Simulation summary

According to LAK, ordered Ge0.5Sn0.5S0.5Se0.5 (space group P4/mmm) has a volume of 25.5 Å³/atom.
According to PET-OMat-S (machine-learned potential), zinc-blende InSb (space group F-43m) has a volume of 36.5 Å³/atom. When it is measured, the volume is 34.12 Å³/atom (diffraction).
At the GGA-PBEsol level, ε-HfH2 (space group I4/mmm) shows a volume of 8.4 Å³/atom. In the lab, it shows a volume of 8.77 Å³/atom (diffraction).
According to GGA-PBE, ZrSc2As2S2 (space group Pmmm) has a volume of 21.5 Å³/atom.
At the SevenNet-l3i5+D3(BJ) (machine-learned potential) level, smithsonite (ZnCO3) (space group R-3c) shows a volume of 9.6 Å³/atom. In the lab, it shows a volume of 9.39 Å³/atom (diffraction).
According to GGA-PBE, ordered PbSe0.5S0.5 (space group P4/mmm) (1/1 SL) has a volume of 28.6 Å³/atom.
At the WC level, bcc Fe (space group Im-3m) shows a volume of 10.9 Å³/atom. In the lab, it shows a volume of 11.64 Å³/atom (10 K, diffraction).
According to GGA-PBEsol, 2H-CoAgO2 has a volume of 10.7 Å³/atom.